{"compound": "tetragonal Ti3WNi2 (110) surface", "space_group": "P4/mmm", "system": "film thickness 6.6 Å", "method": "EAM (force field)", "surface energy σ [J m-2]": 1.75}
{"compound": "monoclinic TiMo3S2Te6", "space_group": "Pm", "system": "vanadium substituting for Mo (next to 2 S and 4 Te), 1 out of 6", "method": "r²SCAN+rVV10", "electronic density of states near the Fermi level (within about 0.4 eV) [states/eV per atom]": 0.486}
{"compound": "hexagonal Ti2NiAl3 (10-10) surface", "space_group": "P6_3/mmc", "system": "film thickness 4.4 Å", "method": "DFT (LDA)", "E_vac − E_F [eV]": 4.09}
{"compound": "triclinic Sn8Ge7Si", "space_group": "P1", "system": "Al substituting for Ge (site 6 of 7), 1 out of 14", "method": "DFT-PBEsol", "electronic density of states near the Fermi level (within about 0.4 eV) [states/eV per atom]": 0.147}
{"compound": "tetragonal SrMn2Ge2", "space_group": "I4/mmm", "system": "In substituting for Ge, 1 out of 10", "method": "AM05", "electronic density of states near the Fermi level (within about 0.4 eV) [states/eV per atom]": 0.808, "spin polarization ratio near the Fermi energy [%]": -21.19, "net spin magnetization integrated over the cell [μB]": 32.92, "largest single-site spin moment (m_max) [μB]": 3.359}
{"compound": "Sr3Hf3HO8", "space_group": "I4", "system": "far pair", "method": "DFT-PBEsol", "remark": "doubtful: the cell's symmetry or starting geometry may have kept it from a lower structure", "defect–defect interaction energy (negative if attractive) [eV]": -0.203}
{"compound": "tetragonal La4YAu5 (110) surface", "space_group": "P4/mmm", "system": "film thickness 10.4 Å", "method": "DFT-HSE06", "remark": "doubtful: it includes the strain energy of another functional's geometry", "surface energy σ [J m-2]": 0.79}
{"compound": "monoclinic Sr2H3B5O11", "space_group": "C2", "system": "neutral H vacancy (2-fold site), 42-atom cell, μ_i = μ_i(pure element)", "method": "DFT-HSE06", "E_f [eV]": 2.88}
{"compound": "rhombohedral Na2LiTlCl6", "space_group": "R3", "system": "neutral Cl vacancy (site 1 of 2), 40-atom cell, μ_i = μ_i(pure element)", "method": "SevenNet-0 (machine-learned potential)", "E_f [eV]": 0.73}
{"compound": "monoclinic PtIn5 (100) surface", "space_group": "P2_1/m", "system": "film thickness 4.2 Å", "method": "BEEF-vdW", "electronic density of states near the Fermi level (within about 0.4 eV) [states/eV per atom]": 0.646}
{"compound": "Ti2Ni", "space_group": "I4/mcm", "system": "neutral Ni-on-Ti antisite, 24-atom cell, Ni-rich", "method": "PET-OMat-S (machine-learned potential)", "E_f [eV]": -0.67}
{"compound": "Cr4SnSe8", "space_group": "R-3m", "system": "neutral Se vacancy (site 2 of 2), 26-atom cell", "method": "DFT-r2SCAN", "remark": "doubtful: the cells may differ in a second way, such as a distortion that only some of them made, so their differences needn't come from the stated change", "electronic density of states near the Fermi level (within about 0.4 eV) [states/eV per atom]": 0.262, "spin polarization ratio near the Fermi energy [%]": 78.32}
{"compound": "monoclinic ZrSi2", "space_group": "C2/c", "system": "Sn substituting for Zr, 1 out of 10", "method": "DFT (LDA)", "remark": "doubtful: it includes the strain energy of another functional's geometry", "ΔE_sub [eV]": 5.24}
{"compound": "monoclinic Sr2In2O5 (100) surface", "space_group": "C2/m", "system": "film thickness 19.2 Å", "method": "HSEsol", "computed E_g^dir [eV]": 3.211}
{"compound": "monoclinic CsMgInAs2 (010) surface", "space_group": "C2/m", "system": "film thickness 6.6 Å", "method": "DFT-PBEsol", "computed E_g [eV]": 0.00}
{"compound": "monoclinic In5P3Sb2", "space_group": "C2", "system": "neutral Sb vacancy, 30-atom cell, μ_i = μ_i(pure element)", "method": "DFT-r2SCAN", "E_f [eV]": 2.74}
{"compound": "rhombohedral RhAl3S6 (11-20) surface", "space_group": "R-3", "system": "film thickness 9.0 Å", "method": "DFT-HSE06", "computed E_g [eV]": 1.49}
{"compound": "HfZrMoN3", "space_group": "P63mc", "system": "Sn substituting for Mo, 1 in 8", "method": "PET-OMat-S (machine-learned potential)", "ΔE_sub [eV]": 2.43}
{"compound": "tetragonal SmNi2Si2", "space_group": "I4/mmm", "method": "DFT-PBEsol", "lattice parameter along the a axis [angstrom]": 3.966, "lattice parameter c [angstrom]": 9.601, "expt.": "a = 3.997, c = 9.577 Å (diffraction)"}
{"compound": "A15 Nb3Ge", "system": "vanadium substituting for Ge, 1 out of 8", "method": "rev-vdW-DF2", "remark": "doubtful: it includes the strain energy of another functional's geometry", "ΔE_sub [eV]": 0.45}
{"compound": "hexagonal Mg3Ir2PtIn3 (10-10) surface", "space_group": "P-62m", "system": "film thickness 6.6 Å", "method": "PET-OMat-S (machine-learned potential)", "surface energy σ [J m-2]": 1.06}
{"compound": "monoclinic CaMnCl6", "space_group": "C2", "method": "PBEsol+DMFT", "max. long-lived d moment (PM state) [μB]": 3.229, "max. d-shell μ_inst [μB]": 3.441}
{"compound": "cubic TiV2Ir (110) surface", "space_group": "F-43m", "system": "film thickness 8.5 Å", "method": "DFT-HSE06", "computed E_g [eV]": 0.00}
{"compound": "HgZn4STe4", "space_group": "F222", "method": "DFT-PBEsol", "onset of the high-absorption region (α ≥ 10/μm) [eV]": 1.697, "589 nm reflectivity [%]": 32.65, "refractive index at 589 nm": 3.496, "Im(ñ) at 589 nm": 0.741, "refractive index at 193 nm": 1.406, "Im(ñ) at 193 nm": 2.374}
{"compound": "monoclinic W3Mo", "space_group": "C2/m", "method": "DFT-r2SCAN", "lattice parameter along the a axis [angstrom]": 10.50, "cell length b [angstrom]": 8.956, "lattice parameter c [angstrom]": 2.738}
{"compound": "Mg3Nb6O11", "space_group": "P-3m1", "system": "Re substituting for Nb, 1 in 12", "method": "DFT-HSE06", "computed widest gap in the density of states around E_F [eV]": 0.964, "computed HOMO-LUMO gap [eV]": 0.964}
{"compound": "tetragonal MnPd8 (110) surface", "space_group": "I4/mmm", "system": "film thickness 11.6 Å", "method": "DFT-r2SCAN", "remark": "doubtful: it includes the strain energy of another functional's geometry", "surface energy σ [J m-2]": 1.66}
{"compound": "trigonal TaCrGaC", "space_group": "P-3m1", "method": "PET-OMat-S (machine-learned potential)", "incompressibility [GPa]": 165}
{"compound": "tetragonal Nb4CuSi", "space_group": "P4/mcc", "system": "Ag substituting for Cu, 1 out of 8", "method": "r²SCAN+rVV10", "ΔE_sub [eV]": 1.32}
{"compound": "tetragonal FeCoNi3 (100) surface", "space_group": "I4mm", "system": "film thickness 6.1 Å", "method": "DFT-PBEsol", "E_vac − E_F [eV]": 4.53}
{"compound": "hexagonal ScSb (11-20) surface", "space_group": "P6_3/mmc", "system": "film thickness 6.1 Å", "method": "WC", "remark": "doubtful: it includes the strain energy of another functional's geometry", "surface energy σ [J m-2]": 1.26}
{"compound": "orthorhombic Sc5AlN6", "space_group": "Pmmm", "system": "neutral Sc vacancy (site 3 of 3), 48-atom cell, μ_i = μ_i(pure element)", "method": "DFT-r2SCAN", "E_f [eV]": 10.09}